DFT results

Mo2Re2SSe7 in Cm, no. 8, uniaxially strained by -1.6% along [001] | r2SCAN+D3(BJ) | a 26.62 Å | b-axis length 3.233 Å | lattice constant c 5.685 Å | volumetric mass density 7.982 g/cm3 | mean nearest-neighbour distance 2.479 Å | d_min(S–first shell) 2.344 Å
Tb6Ni6As17 in I-43m, no. 217 | DFT (PBE) | a 10.43 Å
MgCdHgS3 in Imm2, no. 44 | HSE06 hybrid DFT | a 4.132 Å | b-axis length 4.134 Å | lattice constant c 17.35 Å | volumetric mass density 4.859 g/cm3 | mean nearest-neighbour distance 2.504 Å
InGaB2As4 in Cm, no. 8, P = 10 GPa | r2SCAN meta-GGA | a 12.00 Å | b-axis length 3.589 Å | lattice constant c 6.518 Å | volumetric mass density 6.059 g/cm3 | mean nearest-neighbour distance 2.144 Å | d_min(Ga–first shell) 2.357 Å
C12O12Ru4S4 in I-43m, no. 217, P = 1.5 GPa | r2SCAN+rVV10 | a 9.759 Å | volumetric mass density 3.104 g/cm3 | mean nearest-neighbour distance 1.400 Å | d_min(C–first shell) 1.140 Å | longest C bond length in the first coordination shell 1.140 Å | volume change -6.482 %
VFeRhPt in Pmmm, no. 47, P = 6 GPa | DFT (PBEsol) (remark: doubtful) | a 3.660 Å | b-axis length 3.711 Å | lattice constant c 3.776 Å | volumetric mass density 13.11 g/cm3 | mean nearest-neighbour distance 2.606 Å | d_min(V–first shell) 2.606 Å
ZrPtSi in Pnma, -1% uniaxial strain along [001] | r2SCAN meta-GGA | a 6.650 Å | b-axis length 3.924 Å | lattice constant c 7.488 Å | volumetric mass density 10.69 g/cm3 | mean nearest-neighbour distance 2.572 Å | d_min(Pt–first shell) 2.479 Å [measured: ZrPtSi (Pnma): a = 6.597, b = 3.902, c = 7.54 Å (powder XRD, on the paper's own axes)]
GaAl5P4As2 in Cm, no. 8, -2% equibiaxial strain in (001) | r2SCAN meta-GGA | a 14.23 Å | b-axis length 3.830 Å | lattice constant c 9.458 Å | volumetric mass density 3.199 g/cm3 | mean nearest-neighbour distance 2.362 Å | d_min(P–first shell) 2.342 Å
ScAgSe2 in P-3m1, no. 164 | HSE06 hybrid DFT | a 3.895 Å | lattice constant c 6.674 Å | volumetric mass density 5.884 g/cm3 | mean nearest-neighbour distance 2.761 Å | d_min(Ag–first shell) 2.885 Å | longest Ag bond length in the first coordination shell 2.885 Å [measured: ScAgSe2 (orthorhombic, AgErSe2 type, P212121): density 5.33 g/cm³ (X-ray density)]
ordered Ge1.5Si1.5N4 in R3, no. 146, uniaxially strained by -1.5% along [0001] | HSE06 hybrid DFT | a 9.371 Å | lattice constant c 5.647 Å | volumetric mass density 4.805 g/cm3 | mean nearest-neighbour distance 1.754 Å | d_min(N–first shell) 1.721 Å | longest N bond length in the first coordination shell 1.842 Å
Au2SnSb in P4/mmm, no. 123 | r2SCAN meta-GGA | a 4.028 Å | lattice constant c 5.701 Å | volumetric mass density 11.39 g/cm3 | mean nearest-neighbour distance 2.848 Å
NbPt4Se8Te2 in P3m1, no. 156, +0.8% equibiaxial strain in (0001) | r2SCAN+D3(BJ) | a 3.762 Å | lattice constant c 27.47 Å | volumetric mass density 8.681 g/cm3 | mean nearest-neighbour distance 2.566 Å | d_min(Nb–first shell) 2.637 Å | longest Nb bond length in the first coordination shell 2.828 Å
ordered Hf0.2Ti0.8N in Immm, no. 71 | r2SCAN meta-GGA | a 3.045 Å | b-axis length 4.308 Å | lattice constant c 15.22 Å | volumetric mass density 7.316 g/cm3 | mean nearest-neighbour distance 2.128 Å | d_min(Ti–first shell) 2.110 Å
K2NiF4-type Ca2SiO4 in I4/mmm, at 4 GPa | HSE06 hybrid DFT | a 3.541 Å | lattice constant c 11.57 Å | volumetric mass density 3.941 g/cm3 | mean nearest-neighbour distance 1.928 Å | d_min(Si–first shell) 1.771 Å | longest Si bond length in the first coordination shell 1.800 Å [measured: Ca2SiO4 (K2NiF4 type, I4/mmm): a = 3.564, c = 11.66 Å (synthesized at 22-26 GPa, powder X-ray diffraction); Ca2SiO4 (orthorhombic) at ambient pressure: density 2.97 g/cm³ (second of two orthorhombic forms listed)]
FeCo5Pd in R3m, -2.4% uniaxial strain along [11-20] | DFT (PBEsol) | a 2.533 Å | lattice constant c 42.92 Å | volumetric mass density 9.713 g/cm3 | mean nearest-neighbour distance 2.438 Å | d_min(Co–first shell) 2.420 Å | longest Co bond length in the first coordination shell 2.641 Å
rutile WO2 in P42/mnm | DFT (PBEsol) | a 4.966 Å | lattice constant c 2.678 Å | volumetric mass density 10.85 g/cm3 | mean nearest-neighbour distance 1.968 Å | shortest W nearest-neighbor distance 1.968 Å [measured: WO2 (δ, P21/c): density 10.82 g/cm³ (theoretical (X-ray) density)]